Q: What does PBE+U give for TlGe3VO9 (space group P-6c2)?
A: The lattice constant a is 7.022 Å and the lattice constant c is 10.04 Å.

Q: What does DFT (PBE) give for Ni4AgCuSn2 (space group R-3m) (+1.5% biaxial strain in the (10-10) plane)?
A: The density of states within about 0.2 eV of the Fermi level is 0.578 states/eV per atom, the energy relative to the unstrained cell is 2.752 meV/atom and the mean in-plane stress, positive in tension is 1.888 GPa.

Task: estimate the r2SCAN meta-GGA result for GeSi3O8 (space group C2/m) (remark: doubtful: it includes the strain energy of another functional's geometry).
Answer: energy of formation -2.63 eV/atom

Task: estimate the DFT (PBE) result for MoSnS2Se2 (space group #156).
Answer: computed band gap 0.00 eV

Q: What does PET-OMat-S (machine-learned potential) give for gamma-CuTi (space group #129)?
A: The volume is 14.3 Å³/atom.
Experiment gives it a volume of 14.22 Å³/atom (diffraction).

Task: estimate the r2SCAN+D4 result for BiBe2Br (space group #156).
Answer: energy of formation 0.13 eV/atom

Task: estimate the DFT (PBE) result for Cu5In3O4 (space group #5) (+2.25% biaxial strain in the (100) plane, other dimensions held) (remark: doubtful: the gap is so narrow that the bands may be crossed or inverted).
Answer: computed band gap 0.14 eV

Task: estimate the DFT (PBEsol) result for ilmenite (FeTiO3) (+2% uniaxial strain along [0001]).
Answer: net moment 0.80 μB/atom

Q: What does LAK give for Ag2Br3 (space group #167) (remark: doubtful: it includes the strain energy of another functional's geometry)?
A: The energy of formation is -0.58 eV/atom.

Task: estimate the PBEsol+D3(BJ) result for CdS (space group #194).
Answer: computed band gap 0.56 eV
When CdS (phase not stated) is measured, the band gap is 2.42 eV (direct, bulk).

Task: estimate the DFT (PBEsol) result for Hf6ReGa2 (space group P-62m).
Answer: density 13.37 g/cm³, mean distance to the nearest neighbour 2.789 Å, lattice constant a 7.732 Å, lattice constant c 3.352 Å and mean distance from the Re site to its 6 nearest neighbours 2.652 Å

Q: What does r2SCAN meta-GGA give for MoCrO6 (space group #123)?
A: The computed band gap is 0.00 eV.